2H-zinc monoselenide, -1.5% isotropic strain within the (0001) plane / PBE / theoretical energy gap 1.29 eV [observed: unstrained ZnSe (wurtzite, P63mc): band gap 2.8 eV]
CsF₃Hf in Pm3̄m, No. 221 / LDA / average DOS within approximately ±0.2 eV of the Fermi level 0.750 states/eV per atom
HfNb₃O₈ in Cm, No. 8 / PBE (remark: doubtful) / average DOS within approximately ±0.4 eV of the Fermi level 0.389 states/eV per atom
18R-zinc(II) sulfide in R3m, No. 160, R3m configuration 1 prior to optimization / MACE-MPA-0 (machine-learned potential) / mean atomic volume 20.2 Å3/atom [observed: ZnS (10-layer polytype, P63mc): volume 19.76 Å³/atom (diffraction)]
GaIn₂O₆Y in R3, No. 146, -2% uniaxial deformation along [11̄00] / PBE / conduction-band effective mass 0.25 m_e
CaC2-type barium dioxide / r²SCAN / density 5.651 g/cm^3 / mean distance to the closest neighbouring atom 1.889 Å / a-axis length 3.809 Å / average Ba-site bond length (10 nearest neighbors) 2.773 Å [observed: density 5.43 g/cm³ (tetragonal), a = 5.351 Å (tetragonal)]
SnGe2Si5 in P3m1, -0.8% biaxial strain in the (0001) plane / PBEsol+SOC / average DOS within approximately ±0.2 eV of the Fermi level 0.124 states/eV per atom
MoS₄W in P6̄m2, No. 187, +2.4% isotropic strain within the (0001) plane / GFN1-xTB (tight binding) (remark: doubtful: it relaxed to a cell whose proportions differ from the given one's by over 8%) / conduction-band effective mass 0.78 m_e
BiInS₆Sb₂ in R3m, No. 160, pressurized to 2 GPa / PBE+D3(BJ) / mean atomic volume 22.7 Å3/atom
Cu3CoN in R3m / PBE / mean atomic volume 11.6 Å3/atom
natroxalate (CNaO₂), -0.5% uniaxial deformation along [010] / PBEsol / conduction-band effective mass 3.15 m_e
BiS₄V in P6̄m2, No. 187, nonmagnetic calculation / LDA (remark: doubtful) / average DOS within approximately ±0.4 eV of the Fermi level 0.725 states/eV per atom
LiO₄V₂ spinel, ε_biax = +1.5% in the (001) plane, all other strains zero / r²SCAN / average DOS within approximately ±0.4 eV of the Fermi level 0.359 states/eV per atom / spin polarization near EF 95.82 % / largest atomic spin magnetic moment 1.436 Bohr magnetons / strain energy 3.765 meV per atom / average in-plane normal stress (+ tensile, − compressive) 4.654 GPa
GeO₄Si in F4̄3m, No. 216 / revPBE / theoretical energy gap 4.33 eV
CrN₄Ti₃ in Pm3̄m, No. 221 / PBEsol / total magnetic moment per atom 0.29 Bohr magnetons per atom
cubic monostrontium ruthenate in Pm3̄m, No. 221 / MS2 / total magnetic moment per atom 0.40 Bohr magnetons per atom [observed: SrRuO3 (orthorhombic perovskite, Pnma): saturation moment per atom 0.28 μB]
Mg₃Se₂Te₆Zn₅ in R3m, No. 160 / LDA / mean atomic volume 27.3 Å3/atom
Ti2CGe MAX phase in P63/mmc, +1% uniaxial strain along [0001] / SevenNet-l3i5 (machine-learned potential) / mean atomic volume 13.5 Å3/atom
Ge₅N₈Zr in R3̄m, No. 166 / PBE / theoretical minimum vertical band gap 0.862 eV
Ga₈S₃Se₅ in P3m1, No. 156 / SevenNet-0+D3(BJ) (machine-learned potential) / formation energy per atom -0.62 eV/atom
rhombohedral LaOF in R-3m / BLYP / theoretical energy gap 4.19 eV
MnVN2 in R-3m, -1% uniaxial strain along [11-20] / PBE / total magnetic moment per atom 0.82 Bohr magnetons per atom
SiSI2 in C2/m, on the lattice of SiSeI2 / rev-vdW-DF2 / mean distance to the closest neighbouring atom 2.431 Å / avg. 1NN shell distance (S site) 2.073 Å
AgSeTe₂ in I4/mmm, No. 139, under uniaxial strain of -4.5% in the [001] direction, other dimensions fixed / PBEsol / average DOS within approximately ±0.2 eV of the Fermi level 0.465 states/eV per atom / mean Fermi velocity ⟨vF⟩ 7.505 10⁵ m/s / tension-positive uniaxial stress -5.750 GPa
NiAu in C2/m / PBEsol / a-axis length 9.216 Å / b-axis length 2.766 Å / lattice constant c 4.482 Å / density 15.53 g/cm^3 / mean distance to the closest neighbouring atom 2.536 Å / interaxial angle β in the conventional cell 106.8 deg
O₄S₂Sn₂TiZr in I4mm, No. 107 / r²SCAN (remark: doubtful: it includes the strain energy of another functional's geometry) / formation energy per atom -2.09 eV/atom
ThCr2Si2-type BaRu2As2 in I4/mmm / PBEsol / lowest zone-center optical phonon frequency (negative if imaginary) 81.31 cm^-1
NbO₆Pb₂Zr in P4/mmm, No. 123, constrained to the Pb₂NbTiO₆ lattice / r²SCAN / theoretical energy gap 0.00 eV
CoIrSi₈V₂ in R3m, No. 160 / PW91 (remark: doubtful: it includes the strain energy of another functional's geometry) / formation energy per atom -0.21 eV/atom
AsGa₂In₂P₃ in Pmm2, No. 25 / LDA / theoretical energy gap 0.49 eV
Ge₈SSe₇ in Pm, No. 6, +2.4% isotropic strain within the (001) plane / rev-vdW-DF2 / a-axis length 4.498 Å / b-axis length 7.914 Å / lattice constant c 10.87 Å / density 5.002 g/cm^3 / mean distance to the closest neighbouring atom 2.554 Å / shortest center-to-vertex distance in the S coordination polyhedron 2.443 Å
Pb₆S₂SeTe₃ in P31m, No. 157 / PBEsol / mean atomic volume 37.9 Å3/atom